Formula, Space group, Case, Functional, Volume per atom [Å³/atom], measured
rhombohedral gadolinium oxyfluoride, -, -, GGA-PBEsol, 14, -
MgHfIrAl, F-43m, -, PET-OMAD-S (machine-learned potential), 16, -
face-centered cubic iridium, -, -, GFN1-xTB (tight binding), 15, volume = 14.15 Å³/atom (diffraction)
Co2Ga3, P-3m1, -, r2SCAN meta-GGA, 13, -
indium disilicate (In2Si2O7), C2/m, -, r2SCAN meta-GGA, 12, "volume = 11.89 Å³/atom (300 K, diffraction)"
β-cristobalite silicon dioxide, I-42d, +1% uniaxial deformation along [100], r2SCAN meta-GGA, 15, unstrained SiO2 (P3221): volume = 13.03 Å³/atom (diffraction)
Ru3Al5, Amm2, -, HSE06 hybrid DFT, 14, -
β-tungsten, -, -0.5% uniaxial deformation along [110], r2SCAN meta-GGA, 16, unstrained W (Pm-3n): volume = 16.42 Å³/atom (diffraction)
LiYS2, R-3m, -, SCAN, 20, -
InGaPAs, P3m1, -, PET-OMAD-S (machine-learned potential), 24, -
Al2AsSb, R3m, +0.5% uniaxial deformation along [11-20], r2SCAN meta-GGA, 26, -
Ba3GeO5, P-43m, -, HSE12, 19, -
Hg2ZnSeTe2, Cm, -, r2SCAN+rVV10, 30, -
LiRbK2OI2, I4mm, -, r2SCAN meta-GGA, 35, -
HgZn3S2Se2, Pm, +1% uniaxial strain along [100], r2SCAN meta-GGA, 23, -
HfPt2Cu, P4/mmm, -, r2SCAN meta-GGA, 16, -